Simulation summary

Within DFT (LDA), VC (vanadium monocarbide) (space group Fm-3m, #225) (fixed NbC cell) is found to have a net magnetic moment of 0.00 μB per atom.
Rb3TiF7 (space group P4/mbm, #127) was studied in DFT-PBE, where its lattice constant a equals 8.300 Å, its lattice constant c equals 6.041 Å, its density equals 3.490 g/cm³, its mean distance to the nearest neighbour equals 2.265 Å, its shortest distance from Rb to its first shell of neighbours equals 2.827 Å and its longest distance from Rb to its first shell of neighbours equals 3.114 Å. As measured, it has a = 8.202, c = 5.979 Å (diffraction). As measured, Rb3TiF7 (phase not stated) has a density of 3.63 g/cm³.
Within DFT-PBEsol, Al3As2Sb (space group Imm2) (+1% biaxial strain in the (001) plane) is found to have a volume of 25.1 Å³ per atom.
Hf4ZrNbN6 (space group P3m1, #156) ((0001) in-plane biaxial strain of +1.5%) was studied in DFT-r2SCAN, where its density of states within about 0.4 eV of the Fermi level equals 0.311 states/eV per atom, its energy relative to the unstrained cell equals 7.116 meV/atom and its mean in-plane stress, positive in tension equals 6.587 GPa.
GaAlAsSb (space group Pm, #6) was studied in PBE0, where its calculated smallest direct gap equals 1.349 eV.
In2PAs (space group Cm, #8) (uniaxially strained by +1% along [100]) was studied in GFN1-xTB (tight binding), where its volume equals 27.3 Å³ per atom.
CaMnBi2 (space group P4/nmm, #129) (+3.6% (100) biaxial strain, out-of-plane dimension fixed) was studied in DFT-PBEsol (remark: doubtful), where its energy relative to the unstrained cell equals 16.18 meV/atom.
Within DFT (LDA), TiYO3 (space group P3m1, #156) (5 GPa) is found to have a net magnetic moment of 0.18 μB per atom. In the lab, TiYO3 (phase not stated) at ambient pressure shows a saturation moment per atom of 0.168 μB (4.2 K, b and c are easy axes, magnetization).
Within MACE-MPA-0 (machine-learned potential), ω-tungsten diboride is found to have a formation energy of -0.36 eV per atom.
GeSiCSn (space group Cm, #8) ((100) in-plane biaxial strain of +0.75%) was studied in DFT (LDA), where its volume equals 18.6 Å³ per atom.
Mo2Co (space group Fm-3m) was studied in MACE-MPA-0 (machine-learned potential) (remark: doubtful: the cell is unstable against strain in DFT), where its elastic constant C11 equals 246.8 GPa, its elastic constant C12 equals 200.4 GPa and its elastic constant C44 equals -13.90 GPa.
HfSi2N4 (space group Pm, #6) (uniaxial [010] strain of -3%, laterally clamped) was studied in DFT (LDA), where its energy relative to the unstrained cell equals 13.69 meV/atom and its uniaxial stress, positive in tension equals -12.55 GPa.
Within PBE+D3(BJ), In2Ga2SSe3 (space group P3m1, #156) (2 GPa) is found to have a volume of 24.6 Å³ per atom.
Cu2SbBr (space group P3m1, #156) was studied in DFT (LDA), where its density of states within about 0.4 eV of the Fermi level equals 0.394 states/eV per atom.
SnSiO4 (space group P21, #4) (uniaxially strained by +1.5% along [001]) was studied in DFT-PBEsol, where its calculated band gap equals 3.10 eV.
zinc-blende InSb (space group F-43m) (+0.5% uniaxial strain along [001]) was studied in DFT-PBE, where its volume equals 36.6 Å³ per atom. When unstrained InSb (F-43m) is measured, the volume is 33.98 Å³/atom (diffraction).
Zn4GeSi3N8 (space group P-4) (+1.6% biaxial strain in the (110) plane) was studied in DFT (LDA) (remark: doubtful), where its hole mass (harmonic mean over directions) equals 1.470 m_e.
Ti2NbVN4 (space group C2/m) (+3.6% biaxial strain in the (001) plane) was studied in PET-MAD-S 1.6 (machine-learned potential), where its volume equals 10.1 Å³ per atom.
Within r2SCAN+D3(BJ), BiI (bismuth monoiodide) (space group Pm-3m, #221) is found to have a mean Fermi velocity of 8.060 10⁵ m/s and an energy relative to the C2/m structure of 651.2 meV/atom.
ZrPtSi (space group Pnma, #62) was studied in DFT-PBE, where its lowest optical phonon at the zone centre (negative if imaginary) equals 74.05 cm⁻¹.
GaBPSb (space group P3m1, #156) ((10-10) in-plane biaxial strain of +0.8%) was studied in GLLB-SC, where its calculated band gap equals 0.89 eV.
Within DFT-PBEsol, ZrSiGe (space group F222) (on the lattice of TiSiGe) is found to have a density of states within about 0.2 eV of the Fermi level of 0.304 states/eV per atom.
Within GLLB-SC, Li8SiGeO8 (space group Amm2) (+1.6% uniaxial strain along [010], other dimensions held) (remark: doubtful) is found to have a hole mass (harmonic mean over directions) of 3.578 m_e.
PdCu4Al4Sn (space group Cm, #8) ((001) in-plane biaxial strain of +0.5%) was studied in DFT-PBEsol, where its energy relative to the unstrained cell equals 0.356 meV/atom and its mean in-plane stress, positive in tension equals 0.985 GPa.
rock-salt indium(III) arsenide (space group Fm-3m, #225) was studied in LDA (VWN), where its density of states within about 0.2 eV of the Fermi level equals 0.570 states/eV per atom and its mean Fermi velocity equals 8.599 10⁵ m/s.
Li2PbGeTe4 (space group I-4, #82) was studied in PBE+D3(BJ), where its calculated band gap equals 0.00 eV.
Within DFT-PBEsol, CoPd2Ni (space group P3m1, #156) is found to have a lattice constant a of 2.646 Å, a lattice constant c of 8.397 Å, a density of 10.78 g/cm³ and a mean distance to the nearest neighbour of 2.495 Å.
Within DFT-PBEsol, zinc-blende BeSe (space group F-43m) (-1.2% uniaxial strain along [111]) is found to have a volume of 16.7 Å³ per atom.
Within PET-MAD-S 1.6+D3(BJ) (machine-learned potential), HfTiS4 (space group P-3m1, #164) (uniaxial [0001] strain of +2.4%, laterally clamped) is found to have a lowest optical phonon at the zone centre (negative if imaginary) of 32.31 cm⁻¹.
Within DFT-PBEsol, AuNi3 (space group R-3m) (on the lattice of AuCu3) is found to have a density of states within about 0.2 eV of the Fermi level of 1.568 states/eV per atom, a mean Fermi velocity of 2.238 10⁵ m/s, a spin polarisation near the Fermi level of -77.24 % and a largest spin moment on one atom of 0.746 μB.
Within PET-OMat-S (machine-learned potential), Al3NAs2 (space group Imm2) is found to have a formation energy of -0.60 eV per atom.
NaBiRu2O6 (space group P4mm, #99) was studied in revTPSS, where its density of states within about 0.2 eV of the Fermi level equals 0.552 states/eV per atom and its spin polarisation near the Fermi level equals -12.88 %.